| Formula | Symmetry | System | Theory | Remark | Result | experiment |
|---|---|---|---|---|---|---|
| Ca4Bi2O | I4/mmm | (100) surface, 4.7 Å film | PBEsol | - | surface energy 0.73 J/m2 | - |
| intermetallic TiRu2Cu(1 1 0) surface | No. 123 | 6.5 Å slab | PBE | - | work function 4.46 eV | - |
| gamma-TiCu | P4/nmm | - | BLYP | doubtful: it includes the strain energy of another functional's geometry | energy of formation -0.14 eV/atom | formation enthalpy = -19.2 kJ/mol (powder, high-temperature calorimetry) |
| W4S7Se | P3m1 | As substituting for Se, 1 in 4 | LDA | doubtful: it includes the strain energy of another functional's geometry | substitution energy 1.61 eV | - |
| hexagonal cadmium sulfide(11-20) surface | - | 10.5 Å slab | r2SCAN | - | electron affinity 4.23 eV | CdS (P63mc): electron affinity = 4.5 eV (n-type) |
| In3GaO6 | R3 | Pb substituting for Ga, 1 in 4 | r2SCAN+D3(BJ) | doubtful | calculated widest gap near the Fermi level 1.028 eV | - |
| D03 LaMg3 | - | - | r2SCAN | - | density of states within about 0.4 eV of the Fermi level 0.447 states/eV per atom | - |
| As2In3Sb | No. 119 | Ge_Sb, sublattice concentration 1/5 | MACE-MPA-0 (machine-learned potential) | - | substitution energy 0.42 eV | - |
| cubic potassium hexafluorosilicate(1 1 0) surface | No. 225 | 8.6 Å slab | PBE0@PBE | - | electron affinity 0.90 eV | - |
| intermetallic TiMo(0 1 0) surface | No. 65 | 7.0 Å slab | PBEsol | - | density of states within about 0.2 eV of the Fermi level 1.284 states/eV per atom | - |
| Ga2AlSb3 (gallium aluminum antimonide) | No. 156 | (11-20) surface plane, 8.8 Å slab | PW91 | - | electron affinity 3.78 eV | - |
| CdInGaO4 (cadmium indium gallium oxide) | No. 74 | N_O (next to 1 Cd, 1 Ga and 2 In), sublattice concentration 1/16 | SevenNet-l3i5 (machine-learned potential) | - | substitution energy 4.48 eV | - |
| GePdPtSi(0 1 0) surface | No. 26 | 12.3 Å slab | PBE | - | work function 4.68 eV | - |
| As2BaOTi2 | No. 123 | Mn_Ti, sublattice concentration 1/8 | PBEsol | - | substitution energy 2.12 eV | - |
| BS4V | No. 82 | - | PET-MAD-S 1.6+D3(BJ) (machine-learned potential) | - | energy of formation -0.59 eV/atom | - |
| Al3InGa2As6 | P1 | - | PBE | - | volume 24.7 Å³/atom | - |